Simulation summary

CuAu-I-type PtMn, (100) biaxial strain, ε = +1%
functional: HSE03
calculated energy band gap: 0.00 eV
observed: unstrained PtMn (P4/mmm): band gap 0 eV (metallic, no gap)

IrAl₈ [I4/mmm, no. 139], (110) biaxial strain, ε = -1.5%
functional: HISS
calculated energy band gap: 0.00 eV

Sn₂PtS₃Se₃ [P3m1, no. 156]
functional: TPSSh
calculated energy band gap: 0.90 eV

Pb₂BeCd₃Se₆ [P3m1, no. 156]
functional: hybrid DFT (HSE06)
calculated energy band gap: 1.41 eV